Calculated properties

Within r²SCAN+U, Ba4MnSb3O12 (Im-3m) is found to have a mean Ba Bader volume of 22.0 Å³, a mean Mn Bader volume of 9.5 Å³, a mean Sb Bader volume of 9.8 Å³ and a mean O Bader volume of 13.3 Å³. Within r²SCAN shifted to the HSE06 gap, Li2ZnCl4 (Pnma) is found to have a refractive index extrapolated to infinite wavelength of 1.71, a clamped-ion dielectric permittivity ε(∞) of 2.93, a real part of the complex refractive index at 589 nm of 1.73, a static electronic birefringence of 0.029, a birefringence at a wavelength of 589 nm of 0.031 and a νd of 48. ordered Ti3In0.5Ga0.5 (P-6m2) was studied in DFT (r2SCAN), where its absorptive part ε2 of the interband dielectric function averaged from 800 to 2500 nm equals 49. Pt2AsTe (R3m) was studied in r²SCAN+rVV10, where its real part ε1 of the complex permittivity for 633 nm light equals -13 and its imaginary dielectric function ε2(633 nm) equals 20. Within DFT (r2SCAN), the Mössbauer hyperfine parameters of 99Ru in NbRuPtZn (I-4m2) is found to have a δ(Ru) relative to metallic Ru of -0.29 mm/s, a quadrupolar coupling constant at the Ru nucleus of 0.19 mm/s, a principal component of the electric field gradient at the ruthenium site of 2.46 ×10²¹ V/m² and a ηQ(Ru) of 0.00. KCu7CdO2(SeO3)2Cl9 (C2/m) was studied in DFT (r2SCAN), where its formation energy from the elements equals -0.95 eV per atom. Within r²SCAN+rVV10, Rb2CaUSe4 (P2/m) is found to have a volume magnetization μ0M of 0.094 T. Within DFT (r2SCAN), Ag3PtCl2F6 (C2/m) is found to have a mean Bader charge on silver atoms of 0.84 e, a mean Bader charge on platinum atoms of 2.03 e, a mean Bader charge on chlorine atoms of -0.46 e and a mean Bader charge on fluorine atoms of -0.61 e. C16H18Cu3N2O18P4 (P-1) was studied in r²SCAN+rVV10 shifted to the HSE06 gap, where its refractive index extrapolated to infinite wavelength equals 1.69, its clamped-ion dielectric permittivity ε(∞) equals 2.87, its real part of the complex refractive index at 589 nm equals 1.72, its static electronic birefringence equals 0.254, its birefringence at a wavelength of 589 nm equals 0.286 and its νd equals 34. Experimentally, C4H3BrN2O (P21/c) has a volume of 11.87 Å³/atom (173 K, diffraction). Within r²SCAN+rVV10, C4H3BrN2O (P21/c) is found to have an average volume per atom of 11.2 Å^3/atom. Ni2Pt (I41/amd) was studied in DFT (r2SCAN), where its volume magnetization μ0M equals 0.66 T and its DOS spin polarization at EF equals -80 %. Within hybrid DFT (HSE06), SrPbMnCl6 (P-31c) is found to have a calculated lowest direct bandgap of 4.68 eV and a calculated Eg^SOC of 3.81 eV. HfMnGe (P-62m) was studied in DFT (r2SCAN), where its minimum manganese–germanium bond distance d_min equals 2.52 Å and its minimum hafnium–germanium bond distance d_min equals 2.78 Å. Within DFT (r2SCAN), trigonal Li2ZrF6 is found to have an electron density-of-states effective mass of 15 m0, a conduction band effective density of states Nc at 300 K of 1.5e+21 per cm³, a spacing of the two lowest CBs of 0.00 eV, a hole effective mass mp* of 7.9 m0, a hole DOS mass mdh of 23 m0 and a VB effective density of states at 300 K of 2.8e+21 per cm³. Na4ZnCr3O8 (R-3m) was studied in hybrid DFT (HSE06), where its largest sphere-integrated Cr moment magnitude equals 2.45 Bohr magnetons. Within DFT (r2SCAN), Co5Ir2 (C2/m) is found to have a mean Co Bader volume of 10.3 Å³ and a mean Ir Bader volume of 16.9 Å³. Within DFT (r2SCAN), ordered LaNi2Sn0.5Ge1.5 (P-4m2) is found to have a 5s-projected electron count per Sn site in the occupied bands of 1.3, a centre of gravity of the occupied Sn 5s states with respect to the Fermi energy of -7.88 eV, a 5p-projected electron count per Sn site in the occupied bands of 2.8, a centre of gravity of the occupied Sn 5p states with respect to the Fermi energy of -3.49 eV, a 4s-projected electron count per Ge site in the occupied bands of 1.4 and a centre of gravity of the occupied Ge 4s states with respect to the Fermi energy of -8.86 eV. Sc2RhGa (P4/mmm) was studied in DFT (r2SCAN), where its worst-axis ρ0λ equals 11.7 ×10⁻¹⁶ Ω m². Within r²SCAN+rVV10, C5H6O4Zn (P2/c) is found to have a formation energy from the elements of -0.70 eV per atom. Within DFT (r2SCAN), La2MgNi4Ga3 (P-4m2) is found to have a 4s-projected electron count per Ga site in the occupied bands of 1.3, a centre of gravity of the occupied Ga 4s states with respect to the Fermi energy of -6.68 eV, a 4p-projected electron count per Ga site in the occupied bands of 2.5 and a centre of gravity of the occupied Ga 4p states with respect to the Fermi energy of -2.61 eV. Within r²SCAN+U+rVV10, MoC3OS2Cl7 (Pc) is found to have a principal component of the electric field gradient at the molybdenum site of 17.6 ×10²¹ V/m², a ηQ(Mo) of 0.14, a size of the Mo NMR quadrupolar coupling CQ of 9.37 MHz, a Mo NQR frequency ν_NQR (highest line) of 2.80 MHz, a principal component of the electric field gradient at the oxygen site of -1.49 ×10²¹ V/m² and a ηQ(O) of 0.43. Within DFT (r2SCAN), double perovskite Sr2ScTaO6 (P21/c) is found to have an energy above the convex hull of 0.0 meV per atom, an E_coh per atom of 6.76 eV per atom, a theoretical density of 6.30 g/cc and a formation energy with SOC of -3.501 eV per atom. Within DFT (r2SCAN), ScMgAu2Si2 (P-6m2) is found to have a worst-axis ρ0λ of 20.1 ×10⁻¹⁶ Ω m². AuSc4SeS2 (P2/m) was studied in DFT (r2SCAN), where its CIELAB lightness equals 76, its color coordinate a* equals 0.00, its CIELAB yellow-blue coordinate b* equals 9 and its chroma C* equals 9. Ga2SnBi2 (I4/mmm) was studied in r²SCAN+rVV10, where its shear elastic modulus equals 12.3 GPa, its Young's modulus (Y) equals 34.4 GPa, its negative ratio of transverse to axial strain equals 0.40, its theoretical density equals 8.72 g/cc, its K equals 54.8 GPa and its elastic anisotropy (universal index) equals 0.68. Within DFT (r2SCAN), Sc3Co6P5 (Pmmn) is found to have a mean Sc Bader volume of 10.1 Å³, a mean Co Bader volume of 11.4 Å³ and a mean P Bader volume of 16.1 Å³. La4AgGa2 (R-3m) was studied in DFT (r2SCAN), where its reflectance at a wavelength of 450 nm equals 58 %, its reflectance at a wavelength of 550 nm equals 52 %, its reflectance at a wavelength of 633 nm equals 52 % and its reflectance at a wavelength of 650 nm equals 53 %. TlBe2MoF8 (R-3) was studied in r²SCAN+U, where its volume magnetization μ0M equals 0.21 T. MgCdSe2 (Cm) was studied in r²SCAN+rVV10, where its formation energy from the elements equals -1.09 eV per atom. CrSbS2 (R-3m) was studied in DFT (r2SCAN), where its 3d-projected electron count per Cr site in the occupied bands equals 4.7, its centre of gravity of the occupied Cr 3d states with respect to the Fermi energy equals -2.87 eV, its 5s-projected electron count per Sb site in the occupied bands equals 1.9, its centre of gravity of the occupied Sb 5s states with respect to the Fermi energy equals -8.90 eV, its 5p-projected electron count per Sb site in the occupied bands equals 2.8 and its centre of gravity of the occupied Sb 5p states with respect to the Fermi energy equals -3.28 eV. Li4Cu3CrO8 (R-3m) was studied in r²SCAN+U, where its energy above the convex hull equals 67 meV per atom and its theoretical density equals 4.81 g/cc. C15H10AgN5O4 (P21) was studied in hybrid DFT (HSE06), where its calculated band-gap energy equals 3.34 eV.